Simulation summary

According to r2SCAN, monoclinic Ag3PaO4 (#12) has a calculated band gap of 1.0 eV.
According to HSE06, orthorhombic ZnF2·H2O (#63) has a calculated band gap of 6.2 eV.
At the r²SCAN+rVV10 level, rhombohedral Ca2ThN2 (#166) shows a calculated band gap of 0.0 eV.
According to HSE06, triclinic Na7LiPt8As8S16 (#1) has a calculated band gap of 2.5 eV.
At the HSE06 level, trigonal SrCa2Al6C6 (#164) shows a calculated band gap of 1.2 eV.
According to HSE06, monoclinic Li3ScHfO5 (#8) has a calculated band gap of 6.0 eV.
At the r²SCAN+U level, CuMnCrO4 (P4122) shows a calculated band gap of 0.2 eV.
According to HSE06, triclinic Zn23Be2S24 (#1) has a calculated band gap of 3.1 eV.
At the r2SCAN level, orthorhombic Sc2WRe5N12 (#38) shows a calculated band gap of 0.0 eV.
According to r2SCAN, tetragonal KAlSe2 (#140) has a calculated band gap of 3.6 eV.
At the HSE06 level, monoclinic BaMg2ZnGa2Ge2O10F2 (#5) shows a calculated band gap of 4.9 eV.
At the HSE06 level, double perovskite LiLa2NbO6 shows a calculated band gap of 5.2 eV.
At the HSE06 level, orthorhombic Sr2PtO3 (#44) shows a calculated band gap of 2.4 eV.
According to r2SCAN, monoclinic CaTiTeO6 (#4) has a calculated band gap of 3.0 eV.
According to HSE06, tetragonal HgZnSn2P4 (#82) has a calculated band gap of 1.1 eV.
In the lab, CdGa2O4 (Fd-3m) shows a band gap of 3.5 eV (powder, diffuse reflectance). According to HSE06, orthorhombic cadmium gallium oxide (#62) has a calculated band gap of 3.2 eV.
At the HSE06 level, monoclinic silver fluorophosphate (#15) shows a calculated band gap of 2.7 eV.
At the HSE06 level, orthorhombic Li4TaSb11O32 (#69) shows a calculated band gap of 2.7 eV.
According to an optimally tuned hybrid with spin-orbit coupling, pyrochlore Y2Ge2O7 (Fd-3m) has a calculated band gap of 6.0 eV.
According to HSE06, monoclinic Ag14Hg7RuSi6O28 (#5) has a calculated band gap of 0.0 eV.
At the r²SCAN+rVV10 level, trigonal Na4Sn3GeP4 (#156) shows a calculated band gap of 0.9 eV.
Measurements on Si (Fd-3m) find a band gap of 1.11 eV (cubic). According to HSE06, elemental silicon has a calculated band gap of 1.1 eV.
At the HSE06 level, KSnPS4 (P21) shows a calculated band gap of 2.7 eV.
At the r2SCAN level, Al3RuO6 (R-3c) shows a calculated band gap of 1.0 eV.
At the HSE06 level, trigonal Li2Ge3Te2O13 (#147) shows a calculated band gap of 3.9 eV.
According to r2SCAN, trigonal K4Li3Tl2Ga3F18 (#164) has a calculated band gap of 5.6 eV.
At the HSE06 level, AgAlSiS4 (I-4) shows a calculated band gap of 4.0 eV.
At the r2SCAN level, TiSn2O6 (P42/mnm) shows a calculated band gap of 2.2 eV.
At the HSE06 level, PtGeS (Pca21) shows a calculated band gap of 1.4 eV.
According to r²SCAN+rVV10, rhombohedral CsHf2Zr2N5 (#166) has a calculated band gap of 0.0 eV.
According to HSE06, triclinic GdAl23TiGe5O48 (#1) has a calculated band gap of 4.5 eV.
At the r²SCAN+rVV10 level, PbBi25MnThTe7Se11S3 (P1) shows a calculated band gap of 0.0 eV.